Simulation summary

CsRbH2 in R3m; HSE06; calculated smallest direct gap: 3.601 eV; hole effective mass mh* harmonically averaged over directions: 0.855 m0; Hill-averaged shear modulus GH: 6.93 GPa; VRH Young's modulus: 17.10 GPa; C11: 20.20 GPa; C12: 7.07 GPa
La6MoSe12 in R-3, #148; PET-OMAD-S (machine-learned potential); bulk modulus K: 32 GPa
VMnAl2 in F-43m, #216; PBEsol; minimum optical phonon frequency ω_min at the Γ point (imaginary modes negative): 212.1 cm-1
Ca2O2Cl3 in C2/m, #12; r2SCAN; formation energy from the elements: -2.1 eV/atom
Mg2SeS in P3m1, #156, 1 + 1 superlattice; PBEsol; mean κ_lat (T = 300 K): 13.72 W/m-K; κ_lat ⊥ c at 300 K: 14.98 W/m-K; phonon thermal conductivity along the c-axis at 300 K: 11.19 W/m-K; orientation-averaged phonon thermal conductivity at 300 K for isotopically pure material: 14.46 W/m-K
alpha-elemental boron; LDA; calculated energy gap: 1.4 eV; vs experiment: B (β-B, R-3m): band gap 1.5 eV
BiP3O4F4 in P1; rVV10 (remark: without LO-TO splitting); highest-frequency Γ mode without LO–TO splitting: 994 cm-1
PdCu in P-6m2; EAM (force field); V/N: 14 Å³ per atom; vs experiment: PdCu (Pm-3m): volume 13.34 Å³/atom (diffraction)
WVIr2 in P4/mmm; PBEsol; Debye temperature from elastic constants: 414.8 K
Al3GaPAs3 in R3m, #160; GFN1-xTB (tight binding); V/N: 22 Å³ per atom
LN-type zinc metatitanate; r2SCAN; static relative permittivity: 34; vs experiment: ZnTiO3 (R-3): static permittivity 19 (microwave dielectric resonator)
dimagnesium silicate in Cmc21, #36, at 20 GPa; r2SCAN (remark: without LO-TO splitting); highest-frequency Γ mode without LO–TO splitting: 976 cm-1; vs experiment: Mg2SiO4 (Fd-3m) at ambient pressure: highest zone-centre phonon 834 cm⁻¹ (Raman)
A15 Cr3Pt; PET-OMAD-S (machine-learned potential); polycrystalline longitudinal sound velocity: 5.514 km s⁻¹; transverse wave speed cT in a polycrystalline solid: 2.514 km s⁻¹; Debye temperature from elastic constants: 365.6 K
Hf2ZrSeTe5 in P3m1, #156, at 2 GPa; optB88-vdW; electronic DOS in a window of about ±0.2 eV centered on the Fermi energy: 0.233 states/eV per atom
ruthenium monoboride in I41md, #109; HSE06; V/N: 10 Å³ per atom
Hf2TaAl in P4/mmm, #123; SCAN+rVV10; V/N: 19 Å³ per atom
Ti2W3 in R-3m, #166, +2% biaxial strain in the (0001) plane; EAM (force field); V/N: 17 Å³ per atom
BeHg3Te3S in R3m; PET-OMat-S (machine-learned potential); formation energy from the elements: -0.2 eV/atom
NiCuC4N4 in Cmcm, #63; r2SCAN+D3(BJ); V/N: 15 Å³ per atom
Ga2AlSb2As in Imm2; PET-OMat-S (machine-learned potential); V/N: 28 Å³ per atom
YVS4 in I41/amd; PET-OMAD-S (machine-learned potential) (remark: without LO-TO splitting); highest-frequency Γ mode without LO–TO splitting: 506 cm-1
Ag4NiAu in P4/mmm, #123, on the lattice of Rh4NiAu; PBEsol; minimum optical phonon frequency ω_min at the Γ point (imaginary modes negative): 73.17 cm-1
cadmium carbodiimide in I-4m2, #119; HSE06; V/N: 17 Å³ per atom; vs experiment: CdCN2 (R-3m): volume 13.10 Å³/atom (diffraction)
RuPt2Li in P4/mmm, #123, on the lattice of RuPt2Au; PBEsol; ab-plane electron-phonon resistivity at 300 K: 10.60 μΩ-cm; phonon-limited resistivity along the c axis at 300 K: 39.90 μΩ-cm; e-ph coupling constant: 0.421; electronic mean free path ℓ at 300 K: 6.044 nm